Computed values

With PET-MAD-S 1.6 (machine-learned potential), we obtain for FrKTiCl6 (F-43m) (remark: without LO-TO splitting) an ω_max(Γ) of 324 1/cm.
Calculations on MgS2 (Pa-3) with r2SCAN (remark: without LO-TO splitting) yield an ω_max(Γ) of 501 1/cm.
Calculations on O2Sc (C2/m) with PBEsol (remark: without LO-TO splitting) yield an ω_max(Γ) of 943 1/cm.
Calculations on AlIn3Se6 (R3) ((0001) plane strained biaxially by +1.5%) with PBEsol (remark: without LO-TO splitting) yield an ω_max(Γ) of 252 1/cm.
With r2SCAN, we obtain for InOPSe2Te (P1) (remark: doubtful: two programs disagree under PBEsol; without LO-TO splitting) an ω_max(Γ) of 994 1/cm.
With SevenNet-l3i5 (machine-learned potential), we obtain for CaLaNi2Si4 (Amm2) ((100) plane strained biaxially by +3%) (remark: without LO-TO splitting) an ω_max(Γ) of 381 1/cm.
Calculations on MoTaTiW (Pmmm) with EAM (force field) (remark: without LO-TO splitting) yield an ω_max(Γ) of 279 1/cm.
Calculations on TeBr3 (Cm) (at 1.5 GPa) with r2SCAN+D3(BJ) (remark: without LO-TO splitting) yield an ω_max(Γ) of 230 1/cm.
With vdW-DF3-opt1, we obtain for CsNaSe (P-6m2) (remark: without LO-TO splitting) an ω_max(Γ) of 211 1/cm.
With MACE-MPA-0 (machine-learned potential), we obtain for Ce2CuO4 (Cmce) (remark: without LO-TO splitting) an ω_max(Γ) of 521 1/cm.
With r2SCAN, we obtain for F6FrRh (R-3) (remark: without LO-TO splitting) an ω_max(Γ) of 640 1/cm.
Calculations on Hg2Zn4S5Se (R3m) (+1% biaxial strain in the (0001) plane) with Stillinger-Weber (force field) (remark: without LO-TO splitting) yield an ω_max(Γ) of 449 1/cm.
With PBEsol, we obtain for TiAl3-type Pd3In (I4/mmm) (at 7.5 GPa) (remark: without LO-TO splitting) an ω_max(Γ) of 228 1/cm.
With PET-OMat-S+D3(BJ) (machine-learned potential), we obtain for Cu2S2SiTe (Imm2) (remark: without LO-TO splitting) an ω_max(Γ) of 518 1/cm.
Calculations on Mg2SSe3Sn4Te2 (Cm) with PBEsol (remark: without LO-TO splitting) yield an ω_max(Γ) of 244 1/cm.
Calculations on BaS4W (I4_1/amd) with vdW-DF3-opt1 (remark: without LO-TO splitting) yield an ω_max(Γ) of 489 1/cm.
Experiment gives unstrained CuGaS2 (chalcopyrite, I-42d) a highest zone-centre phonon of 372 cm⁻¹ (Raman spectroscopy). Calculations on chalcopyrite CuGaS2 (I-42d) (-0.75% biaxial strain in the (001) plane) with HSE06 (remark: without LO-TO splitting) yield an ω_max(Γ) of 367 1/cm.
Calculations on CdZr2 (I4/mmm) with PBEsol (remark: without LO-TO splitting) yield an ω_max(Γ) of 183 1/cm.
With PBEsol, we obtain for NbVFe (Imma) (+2.4% biaxial strain in the (010) plane) (remark: without LO-TO splitting) an ω_max(Γ) of 367 1/cm.
When Si2W (I4/mmm) is measured, the highest zone-centre phonon is 450 cm⁻¹ (film, Raman scattering). With PET-MAD-S 1.6+D3(BJ) (machine-learned potential), we obtain for beta-Si2W ((10-10) plane strained biaxially by +1%) (remark: without LO-TO splitting) an ω_max(Γ) of 428 1/cm.
With PET-OMAD-S (machine-learned potential), we obtain for AuBa2Cu (R3m) (+1.2% uniaxial deformation along [1-100]) (remark: without LO-TO splitting) an ω_max(Γ) of 177 1/cm.
With PBEsol, we obtain for Al2Co3V (P4/mmm) (remark: without LO-TO splitting) an ω_max(Γ) of 372 1/cm.
Calculations on Au4AgSn3 (Pmm2) with PBEsol (remark: without LO-TO splitting) yield an ω_max(Γ) of 176 1/cm.
With PBEsol, we obtain for AlO2Pd (P6_3/mmc) (remark: without LO-TO splitting) an ω_max(Γ) of 775 1/cm.
With r2SCAN, we obtain for AuCl3CsK3 (Pm-3m) ((111) plane strained biaxially by +3%) (remark: without LO-TO splitting) an ω_max(Γ) of 155 1/cm.
Calculations on AgAuC2Ir2Lu4 (I4/mmm) with PBEsol (remark: without LO-TO splitting) yield an ω_max(Γ) of 1006 1/cm.
Calculations on Al4CuInO8 (R3m) with r2SCAN+D3(BJ) (remark: without LO-TO splitting) yield an ω_max(Γ) of 765 1/cm.
With PET-OMat-S (machine-learned potential), we obtain for CoInMoRh5 (Pmmm) (remark: without LO-TO splitting) an ω_max(Γ) of 238 1/cm.
Calculations on KNaS (P6_3/mmc) with MACE-MPA-0 (machine-learned potential) (remark: without LO-TO splitting) yield an ω_max(Γ) of 251 1/cm.
With MEAM (force field), we obtain for L12 CoPt3 (strained +1.2% in shear between [110] and [001]) (remark: without LO-TO splitting) an ω_max(Γ) of 211 1/cm.
Calculations on In2Pb (C2/m) with PBEsol (remark: without LO-TO splitting) yield an ω_max(Γ) of 99 1/cm.
Calculations on As4In2MgSn (I-42m) ((001) plane strained biaxially by +0.5%) with HSE06 (remark: without LO-TO splitting) yield an ω_max(Γ) of 285 1/cm.